First-principles data

r²SCAN gives RbMn2NTe (I4mm) a formation energy of -0.54 eV/atom.

r²SCAN+rVV10 gives F12 P2 Ra1 (R-3m, #166) a volume of 14.5 Å³/atom.

r²SCAN predicts that As1 Ga1 O6 Sr2 (Fm-3m, #225) has a magnetic moment of 0.00 μB/atom.

GGA-PBE gives CaPd8Al4 intermetallic (I4/mmm, #139) a magnetic moment of 0.00 μB/atom.

r²SCAN predicts that serpentine Co3Si2O5(OH)4 (P31m, #157) has a volume of 10.0 Å³/atom.

GGA-PBE gives KNdPdO3 (potassium neodymium palladium oxide) (C2/m, #12) a volume of 16.2 Å³/atom. As measured, KNdPdO3 (C2/m) has a volume of 15.45 Å³/atom (294 K, diffraction).

r²SCAN gives Na2AgF4 (sodium silver fluoride) (P21/c, #14) (remark: the magnetic order is undecided) a magnetic moment of 0.00 μB/atom.

r²SCAN predicts that Fe3CoB4 (Pmm2) has a computed band gap of 0.00 eV.

vdW-DF-cx gives Cl2 Nb1 Se2 (C2/m, #12) an exfoliation energy of 16.4 meV/Å².

r²SCAN predicts that L12 Ni3Al has a bulk modulus of 203 GPa. Measurements on it find a bulk modulus of 174 GPa.

HSE predicts that CdTiO3 (cadmium titanium oxide) (Pmc21, #26) has a computed least direct gap of 3.97 eV. When CdTiO3 (Pnma) is measured, the band gap is 2.8 eV (powder, diffuse reflectance).

r²SCAN predicts that Nb3Mn2FeB3 (niobium manganese iron boride) (Cmcm, #63) has a cohesive energy of 5.97 eV/atom and a states at Fermi level of 0.36 per eV per atom.

r²SCAN predicts that B1 Ge1 Li1 O4 (I-4, #82) has a volume of 10.0 Å³/atom. Measurements on it find a volume of 9.99 Å³/atom (diffraction).

r²SCAN+rVV10 predicts that KCuO2 (potassium copper oxide) (Cmcm, #63) has a density of 3.34 g/cm³, an energy above competing phases of -66 meV/atom and a cohesive energy of 3.87 eV/atom.

GGA-PBE gives Li5 N3 Si1 (C2, #5) a density of 2.11 g/cm³, an energy above competing phases of 24 meV/atom and a cohesive energy of 3.90 eV/atom. As measured, Li5 N3 Si1 (cubic, Ia-3) has a density of 2.23 g/cm³.

r²SCAN+rVV10 gives BiOsO4 (bismuth osmium oxide) (C2/c, #15) a volume of 12.4 Å³/atom.

r²SCAN+U predicts that NaTi2VO6 (sodium titanium vanadium oxide) (C2/m, #12) (element: Na) has a mean binding energy of the Na of 2.26 eV per atom, a mean voltage for removing all the Na of 2.26 V, a swelling with the Na, against the emptied crystal of 2.5 %, an energy above rivals with all the Na removed of 42 meV per atom and a largest strain on taking out all its Na of 1.2 %.

r²SCAN gives TlCuFeS2 (Cc) a volume of 20.0 Å³/atom.

HSE predicts that Na3Ag2Cu(CN)6 (C2/m) has a computed least direct gap of 3.01 eV.

DD-r²SCANH predicts that ilmenite-type NaMgCl3 has an excess of the least direct gap over the band gap by DD-r2SCANH of 0.00 eV.

GGA-PBE gives Ni2Ga3 intermetallic (P-3m1, #164) a bulk modulus of 123 GPa.

r²SCAN+rVV10 predicts that RbHf2S4 (rubidium hafnium sulfide) (P21/m, #11) (no spin) has a volume of 26.0 Å³/atom.

GGA-PBE predicts that Na3Se (sodium selenide) (Pm-3m, #221) has a magnetic moment of 0.00 μB/atom.

r²SCAN predicts that Ge1 Mg3 N4 Sr1 (Cm, #8) has a density of 4.07 g/cm³, an energy above competing phases of 66 meV/atom and a cohesive energy of 4.16 eV/atom.